{"compound": "Ir", "space_group": "P6_3/mmc, no. 194", "system": "(0001) face, 6.6 Å film", "experiment": "bulk Ir (Fm-3m): band gap 0 eV (a metal, no gap)", "method": "HISS", "calculated band-gap energy [eV]": 0.00}
{"compound": "Co3Pd intermetallic", "space_group": "P4/mmm, no. 123", "system": "neutral oxygen in an interstitial position (O_i), 32-atom cell", "method": "PBEsol+DMFT", "highest long-lived on-site d-electron moment in the paramagnetic (PM) phase [μ_B]": 1.427, "largest instantaneous d-electron local moment [μ_B]": 1.814}
{"compound": "Y2Pt2Ga2Sn", "space_group": "P1", "method": "PET-MAD-S 1.6 (machine-learned potential)", "bulk modulus K [GPa]": 102}
{"compound": "Zr8N2O3", "space_group": "C2/m", "method": "r2SCAN meta-GGA", "closest atom–atom distance [Å]": 2.209}
{"compound": "LaPt4 intermetallic", "space_group": "I4/mmm, no. 139", "method": "DFT-LDA", "density of states within about 0.4 eV of the Fermi energy [states/eV per atom]": 1.037}
{"compound": "cesium zirconium oxide Cs2ZrO3", "space_group": "Cmcm, no. 63", "system": "scandium substituting for zirconium (Sc_Zr), 1 in 6", "method": "r2SCAN meta-GGA", "cell length a [Å]": 11.33, "unit cell dimension b [Å]": 7.724, "cell length c [Å]": 5.956, "average bond length at the dopant site (5 nearest neighbors) [Å]": 2.071, "change in average atomic volume [%]": -0.230}
{"compound": "FrPbBi intermetallic", "space_group": "Imm2, no. 44", "method": "r2SCAN meta-GGA", "remark": "doubtful", "hole conductivity effective mass (directional harmonic mean) [m_e]": 0.596}
{"compound": "As1 Sc4 Te4", "space_group": "C2/m, no. 12", "system": "neutral scandium-site vacancy (V_Sc) (next to 2 As and 4 Te), 27-atom cell", "method": "r²SCAN+SOC", "density of states within about 0.4 eV of the Fermi energy [states/eV per atom]": 0.128}
{"compound": "Sc3VRu4 intermetallic", "space_group": "P4/mmm, no. 123", "system": "lanthanum substituting for scandium (La_Sc) (14-fold site), 1 in 12", "method": "r2SCAN meta-GGA", "density of states within about 0.4 eV of the Fermi energy [states/eV per atom]": 0.511}
{"compound": "TaRuCoAl intermetallic", "space_group": "F-43m, no. 216", "system": "iridium substituting for cobalt (Ir_Co), 1 in 8", "method": "GGA-PBEsol", "cell length a [Å]": 6.045, "average bond length at the dopant site (8 nearest neighbors) [Å]": 2.662, "change in average atomic volume [%]": 1.042}
{"compound": "TiTa2Mo3", "space_group": "P4/mmm", "system": "(110) surface, 6.7 Å film", "method": "GGA-PBEsol", "density of states within about 0.2 eV of the Fermi energy [states/eV per atom]": 1.064}
{"compound": "Li2NiIn intermetallic", "space_group": "F-43m, no. 216", "method": "WC", "density of states within about 0.4 eV of the Fermi energy [states/eV per atom]": 0.460}